According to r2SCAN, tetragonal Sc₅Co₄Ni (P4/mmm) has a unit-cell edge length a of 3.151 Å, a length of lattice vector c of 15.62 Å, a ρ_calc of 5.558 g/cm³, a mean nearest-neighbour (NN) spacing of 2.706 Å, a shortest center-to-vertex distance in the Co coordination polyhedron of 2.687 Å and a maximum first-shell Co–neighbour separation r_max of 2.748 Å.
According to r2SCAN, orthorhombic Sr₂YScPt₄Zn₂ (C222) has a unit-cell edge length a of 6.026 Å, a unit cell dimension b of 12.14 Å, a length of lattice vector c of 6.021 Å, a ρ_calc of 9.201 g/cm³ and a mean nearest-neighbour (NN) spacing of 2.805 Å.
Experiment gives MgAl2O4 (Cmcm) a = 2.798, b = 9.253, c = 9.446 Å (single crystal, single-crystal X-ray diffraction, on the paper's own axes). Experiment gives unstrained MgAl2O4 (spinel, Fd-3m) a density of 3.58 g/cm³ (transparent ceramic). According to r2SCAN, CaTi2O4-type magnesium aluminate (+2.25% [100] uniaxial strain) has a unit-cell edge length a of 2.838 Å, a unit cell dimension b of 9.163 Å, a length of lattice vector c of 9.330 Å, a ρ_calc of 3.895 g/cm³, a mean nearest-neighbour (NN) spacing of 1.907 Å and a shortest center-to-vertex distance in the O coordination polyhedron of 1.834 Å.
At the HSE06 level, rhombohedral ordered Cd₀.₇₅Zn₀.₂₅S₀.₅Te₀.₅ (R3m) shows a unit-cell edge length a of 4.323 Å, a length of lattice vector c of 42.46 Å, a ρ_calc of 5.232 g/cm³ and a mean nearest-neighbour (NN) spacing of 2.549 Å.
At the r2SCAN level, tetragonal MgCu₂Zn₄ (I4/mmm) shows a unit-cell edge length a of 6.363 Å, a length of lattice vector c of 4.909 Å, a ρ_calc of 6.900 g/cm³ and a mean nearest-neighbour (NN) spacing of 2.515 Å.
In the lab, Sr0.5Ca0.5Si2 (P-3m1) shows a density of 2.93 g/cm³ (directly measured density). According to r2SCAN, tetragonal ordered Sr₀.₅Ca₀.₅Si₂ (I4̄m2) has a unit-cell edge length a of 4.357 Å, a length of lattice vector c of 13.65 Å, a ρ_calc of 3.076 g/cm³ and a mean nearest-neighbour (NN) spacing of 2.585 Å.
At the r2SCAN level, GaAlN2 (P-4m2) (at 10 GPa) shows a unit-cell edge length a of 3.095 Å, a length of lattice vector c of 8.717 Å, a ρ_calc of 4.962 g/cm³, a mean nearest-neighbour (NN) spacing of 1.884 Å, a shortest center-to-vertex distance in the N coordination polyhedron of 1.864 Å and a maximum first-shell N–neighbour separation r_max of 1.921 Å.
At the r2SCAN level, Mg2CdZnO4 (I-42m) shows a unit-cell edge length a of 4.708 Å, a length of lattice vector c of 9.240 Å, a ρ_calc of 4.709 g/cm³, a mean nearest-neighbour (NN) spacing of 2.004 Å, a shortest center-to-vertex distance in the Cd coordination polyhedron of 2.186 Å and a maximum first-shell Cd–neighbour separation r_max of 2.186 Å.
At the r2SCAN level, orthorhombic FeSeS (Pmn2₁) shows a unit-cell edge length a of 3.482 Å, a unit cell dimension b of 5.588 Å, a length of lattice vector c of 4.610 Å, a ρ_calc of 6.179 g/cm³, a mean nearest-neighbour (NN) spacing of 2.269 Å and a shortest center-to-vertex distance in the S coordination polyhedron of 2.230 Å.
At the r2SCAN+D3(BJ) level, trigonal ordered In₀.₅Ga₀.₅Se₀.₅Te₀.₅ (P3m1) ((0001) biaxial strain, ε = -0.5%) shows a unit-cell edge length a of 4.020 Å, a length of lattice vector c of 17.07 Å, a ρ_calc of 5.438 g/cm³, a mean nearest-neighbour (NN) spacing of 2.624 Å, a shortest center-to-vertex distance in the Se coordination polyhedron of 2.548 Å and a maximum first-shell Se–neighbour separation r_max of 2.644 Å.
Experimentally, Cu2ZnSiTe4 (I-42m) has a = 5.98, c = 11.78 Å (tetragonal) and a density of 5.77 g/cm³ (stannite, 300 K, X-ray). According to HSE06, stannite-type Cu₂ZnSiTe₄ has a unit-cell edge length a of 5.998 Å, a length of lattice vector c of 11.97 Å, a ρ_calc of 5.637 g/cm³, a mean nearest-neighbour (NN) spacing of 2.570 Å, a shortest center-to-vertex distance in the Si coordination polyhedron of 2.543 Å and a maximum first-shell Si–neighbour separation r_max of 2.543 Å.
According to HSE06, orthorhombic Cu₂GeS₂Te (Imm2) (under 12 GPa) has a unit-cell edge length a of 3.807 Å, a unit cell dimension b of 10.99 Å, a length of lattice vector c of 5.329 Å, a ρ_calc of 5.828 g/cm³, a mean nearest-neighbour (NN) spacing of 2.239 Å and an average distance from the Ge site to its 2 nearest neighbors of 2.166 Å.
Experiment gives PbTe (altaite, Fm-3m) a density of 8.15 g/cm³ (natural mineral). According to r2SCAN, PbTe (P63/mmc) has a unit-cell edge length a of 4.542 Å, a length of lattice vector c of 7.930 Å, a ρ_calc of 7.847 g/cm³ and a mean nearest-neighbour (NN) spacing of 3.288 Å.
At the HSE06 level, rhombohedral nickel carbodiimide (R3̄m) ((0001) biaxial strain, ε = -1.5%) shows a unit-cell edge length a of 3.125 Å, a length of lattice vector c of 13.93 Å, a ρ_calc of 4.175 g/cm³, a mean nearest-neighbour (NN) spacing of 1.443 Å, a shortest center-to-vertex distance in the Ni coordination polyhedron of 2.114 Å and a maximum first-shell Ni–neighbour separation r_max of 2.114 Å.
At the HSE06 level, rhombohedral NaScO₂ (R3m) shows a unit-cell edge length a of 3.143 Å, a length of lattice vector c of 16.82 Å, a ρ_calc of 3.459 g/cm³ and a mean nearest-neighbour (NN) spacing of 2.201 Å.
According to r2SCAN, monoclinic Ca₄PCl₅ (C2/m) has a unit-cell edge length a of 17.50 Å, a unit cell dimension b of 4.102 Å, a length of lattice vector c of 7.983 Å, a ρ_calc of 2.225 g/cm³, a mean nearest-neighbour (NN) spacing of 2.786 Å and a conventional-cell β of 106.3 °.